MACE-MPA-0+D3(BJ) (machine-learned potential) gives MgZnO2 (No. 166) (R-3m configuration, 25% heteroatomic pairs) a volume of 9.7 Å³/atom.
Experiment gives KMgSb (P4/nmm) a volume of 31.65 Å³/atom (diffraction). PBE predicts that KMgSb (No. 129) has a volume of 32.6 Å³/atom.
PBE gives Zr2V3Ru (No. 194) a volume of 16.6 Å³/atom.
GFN1-xTB (tight binding) gives Ge3Si (No. 160) a volume of 23.7 Å³/atom.